Computed values

Ga2S3 (space group #44), -0.5% isotropic strain within the (001) plane; B1WC; computed E_gap: 2.54 eV; vs lab value: unstrained Ga2S3 (α, monoclinic, Cc): optical gap 3.44 eV
SrIr2O6 (space group P-31m), +3.6% shear strain between [11-20] and [1-100]; DFT (r2SCAN) (remark: doubtful); ΔE vs. the undeformed cell: 2.284 meV/atom; shear stress: 1.457 GPa
KGaSbH (space group R3m); DFT (r2SCAN); computed E_gap: 1.30 eV
Cs4Cu3AgPo4 (space group I-42m); PET-MAD-S 1.6 (machine-learned potential); average volume per atom: 35.1 Å^3/atom
HgZnTeSe (space group #8); PET-MAD-S 1.6 (machine-learned potential); formation energy per atom: -0.46 eV atom⁻¹
Zn2CdBeTe4 (space group #160); WC (remark: doubtful: it includes the strain energy of another functional's geometry); formation energy per atom: -0.33 eV atom⁻¹
MoHfSi2C4 (space group #156), +1% isotropic strain within the (0001) plane; r2SCAN+SOC; ΔE vs. the undeformed cell: 3.112 meV/atom; average in-plane stress (tensile positive): 3.944 GPa
HgBaSbH (space group #129); DFT (r2SCAN); formation energy per atom: -0.59 eV atom⁻¹
GaS (space group #166), -1.5% [0001] uniaxial strain; rev-vdW-DF2 (remark: doubtful: two programs disagree under rev-vdW-DF2); c-axis phonon thermal conductivity κph at T = 300 K: 3.330 W/mK; vs lab value: unstrained GaS (P63/mmc): thermal conductivity 10 W/(m K) (single crystal, in the basal plane, 295 K, steady-state heat flow)
GaCuBeS3 (space group #8); SevenNet-0+D3(BJ) (machine-learned potential) (remark: without LO-TO splitting); highest phonon wavenumber at q = 0 (without LO–TO splitting): 563 cm^-1
HgCd2Se3 (space group #9), -0.75% isotropic strain within the (001) plane; Stillinger-Weber (force field); average volume per atom: 27.6 Å^3/atom
Zn2BeSTe2 (space group #186), -3% isotropic strain within the (11-20) plane; hybrid DFT (HSE06); unit-cell parameter a: 3.988 Å; c: 19.39 Å; calculated density: 5.173 g/cc; mean NN distance: 2.341 Å; shortest Te–X distance (X in the first shell): 2.439 Å; largest Te–ligand distance in the first coordination shell: 2.597 Å